At the HSE06@PBE level, a free-standing 2D crystal of boron nitride [Fmm2, #42] (layer count 3) shows a calculated smallest direct gap of 5.550 eV. When BN (hexagonal (h-BN), P63/mmc) is measured, the smallest direct gap is 6.4 eV (film, 300 K, photocurrent spectroscopy).
At the r2SCAN meta-GGA level, the (010) surface plane of HfCoNiSi₂ [C2/m, #12] (7.4 Å slab) shows a mean distance to the nearest neighbour of 2.320 Å, a distance between the film's outermost nuclei of 5.935 Å and a shortest distance between two atoms of 2.196 Å.
At the DFT (PBE) level, rutile molybdenum dioxide [P4₂/mnm, #136] shows a volume of 12 Å³/atom. Measurements on it find a volume of 11.02 Å³/atom (diffraction).
According to DFT-LDA, an I-on-Se substitution (site 1 of 2) in Sn₃S₂Se₄ [P3̄m1, #164] (substituted fraction x = 1/16) (remark: doubtful) has a calculated widest gap near the Fermi level of 0.381 eV.
According to DFT-LDA, a Ge-on-Sb substitution (next to 2 S, 1 Se and 3 Te) in Sb₂SeSTe [P2/m, #10] (substituted fraction x = 1/16) (remark: doubtful: it includes the strain energy of another functional's geometry) has a substitution energy of 0.1 eV.
At the rev-vdW-DF2 level, a neutral H monovacancy in β-H₂NiO₂ (biaxially strained by +0.75% in the (0001) plane, supercell of 45 atoms, pure-element chemical potentials) shows a formation energy of 1.0 eV.
According to DFT-LDA, 2H-tantalum disulfide [P6₃/mmc, #194] (remark: doubtful: it includes the strain energy of another functional's geometry) has a formation energy of -1.2 eV/atom. In experiments on TaS2 (P63/mmc), the formation enthalpy is -354 kJ/mol, or -1.223 eV/atom (powder, Kubaschewski's thermochemical tables).
At the DFT (PBEsol) level, SnSiGe₄N₈ [C2/m, #12] shows a mean electronic relative permittivity of 6.923.
At the vdW-DF-cx level, the (100) surface of matlockite-type BaFCl [P4/nmm] (8.9 Å film) shows an ionization potential of 6.2 eV.
At the HSE06@PBE level, the (112̄0) surface plane of K₄ZnP₂ [R3̄m, #166] (14.1 Å slab) shows a calculated smallest direct gap of 1.055 eV.
According to DFT (PBE), magnesium titanate [C2/m, #12] has a calculated band gap of 3.5 eV. As measured, MgTiO3 (geikielite, R-3) has a band gap of 3.7 eV.
According to PBE+D3(BJ), a sheet of Pb3SnO4 [Pm] (1 layer) (remark: doubtful) has an electron affinity of 2.6 eV.
According to DFT (PBEsol), the (101̄1) surface plane of BaSr₄ [R3̄m, #166] (10.9 Å slab) has a density of states within about 0.2 eV of the Fermi level of 1.614 states/eV per atom.
At the SCAN level, a sheet of 2H-MoTe2 [P63/mmc] (2 layers) shows an ionization potential of 4.9 eV. In experiments on MoTe2 (P63/mmc), the ionisation energy is 4.9 eV ((0001) face, photoemission).
At the PBE+D3 level, the (001) surface plane of tin disulfide [Fd3̄m, #227] (10.4 Å slab) shows an ionization potential of 6.0 eV. Experimentally, SnS2 (2H polytype, hexagonal layered, P-3m1) has an ionisation energy of 6.44 eV (single crystal, (001) face, 300 K, XPS valence band and secondary electron cut-off).
At the PBE+D3(BJ) level, a neutral W monovacancy in WMoS₂Te₂ [P3m1, #156] (24-atom host supercell) shows a mean outward shift of the defect site's first shell of neighbours of -0.030 Å and a largest shift of a host atom of 0.304 Å.
At the DFT (PBEsol) level, the (112̄0) surface plane of In₂PAs [R3m, #160] (10.6 Å slab) shows an electron affinity of 4.2 eV.
According to DFT-LDA, InAl₂Sb₃ [I4̄m2, #119] has a calculated widest gap near the Fermi level of 0.650 eV and a calculated gap between filled and empty levels of 0.650 eV.
At the PBE+D3(BJ) level, a neutral S vacancy in W2SSe3 [P3m1] (24-atom cell, from the pure elements) shows a formation energy of 3.8 eV.
At the DFT (PBEsol) level, Pd₄SiGe₃ [Pm, #6] shows a density of states within about 0.4 eV of the Fermi level of 0.268 states/eV per atom and an energy of mixing from PdGe and PdSi in the Pnma structure of 3.448 meV/atom.
According to WC, the (010) surface plane of Ge₂SeTe [Cm, #8] (12.1 Å slab) has an ionization potential of 4.9 eV.
At the PW91 level, NbW₄ [R3̄m, #166] (remark: doubtful: it includes the strain energy of another functional's geometry) shows a formation energy of -0.1 eV/atom.
At the DFT-LDA level, the (112̄0) surface plane of NiCuAl₃ [P3m1, #156] (8.1 Å slab) (remark: doubtful: it includes the strain energy of another functional's geometry) shows a surface energy of 1.7 J/m2.
At the r2SCAN meta-GGA level, the (110) surface plane of TiTaGe₂Si₂ [F222, #22] (4.2 Å slab) shows a density of states within about 0.2 eV of the Fermi level of 0.399 states/eV per atom.
According to HSE06 hybrid DFT, a Si-on-As substitution (site 2 of 6) in GaAl₅As₆ [Cm, #8] (substituted fraction x = 1/18) has a calculated widest gap near the Fermi level of 1.417 eV, a calculated gap between filled and empty levels of 0.000 eV and a largest spin moment on one atom of 0.080 μB.
At the HSE06 hybrid DFT level, a free-standing 2D crystal of HfSnS₄ [C2/m, #12] (layer count 2) shows an ionization potential of 7.2 eV.
According to DFT (PBE), a N-on-O substitution (2-fold site) in Li₂PbMgP₂O₈ [P3̄, #147] (dopant: N, 12.5%) has a net spin moment of the cell of 1 μB and a largest spin moment on one atom of 0.510 μB.
At the MACE-MPA-0 (machine-learned potential) level, MnCoSb₄ [P2/m, #10] shows a shear modulus (Hill average) of 45.16 GPa and a Young's modulus (Hill average) of 107.2 GPa.
According to PET-OMAD-S (machine-learned potential), neutral Ge on the Si site (next to 5 Ge, 4 Mo and 1 W) in WMoGe₂Si₂ [P4mm, #99] (24-atom simulation cell, with respect to the elemental phases) has a formation energy of 0.5 eV.
According to Stillinger-Weber (force field), Zn₂SeS [Pmn2₁, #31] has a volume of 21 Å³/atom.
At the DFT (PBE) level, the (110) surface plane of beta-yttrium pyrosilicate (10.8 Å slab) shows an ionization potential of 6.3 eV.
According to MACE-MPA-0 (machine-learned potential), Y3InO6 [Pc] has a volume of 14 Å³/atom.